DFT results

With PBEsol+DMFT, we obtain for a Sn substitutional on Tl (Sn_Tl) (site 2 of 2) in CoTl₂GeO₆ (No. 146) (1 out of 8) a largest lasting moment of a d shell in the paramagnet of 2.861 μB and a largest instantaneous moment of a d shell of 2.889 μB.
With rVV10, we obtain for a two-dimensional structure of V₂CS₂ (No. 164) (2 ML) a density of states within about 0.2 eV of the Fermi level of 0.362 states/eV per atom.
With MS-B86bl, we obtain for neutral antisite Rh on the Pt sublattice (Rh_Pt) in RhPt₃Al₄ (No. 146) (cell size N_atoms = 32) a density of states within about 0.4 eV of the Fermi level of 0.433 states/eV per atom.
Calculations on a (0001)-oriented slab of Pt₂Cu (roughly 13 Å in thickness, outermost Pt sites occupied by Au) with DFT-LDA (remark: doubtful) yield a work function of 5.38 eV.
With hybrid DFT (HSE06), we obtain for Pd₃Au₂SnAs₂ (No. 8) a volume of 17.7 Å³ per atom.
Calculations on Ti substituting for Sc in Na3ScF6 (P21/c) (1 in 4) with EV93 yield a net spin moment of the cell of 1 μB and a largest spin moment on one atom of 0.904 μB.
Calculations on MgGeSb2 (P3m1) with DFT (PBEsol) yield a density of states within about 0.2 eV of the Fermi level of 0.445 states/eV per atom and a mean Fermi velocity of 3.467 10⁵ m/s.
Calculations on a neutral Ga vacancy (site 2 of 2) in InGa4N5 (Imm2) (30-atom cell) with DFT (PBEsol) yield a calculated widest gap near the Fermi level of 0.609 eV and a calculated gap between filled and empty levels of 0.072 eV. As measured, InGa4N5 (alloy, P63mc) has a band gap of 2.66 eV (film, 45 nm, band-edge photoluminescence peak).